Calculated properties

MoP₂ (space group Cmc2₁), Sn incorporated on the P sublattice (4-fold site), 1 in 24; PBE; lattice constant a: 3.172 Å; lattice constant b: 11.32 Å; lattice constant c: 5.044 Å; mean distance from the doped site to its nearest neighbour: 2.432 Å; change in volume per atom: 1.942 %
Rh2O3(II)-type In₂O₃; PBEsol; formation energy: -1.65 eV per atom; vs observed: In2O3 (Ia-3): formation enthalpy -925.8 kJ/mol (298 K, Kubaschewski thermochemical tables)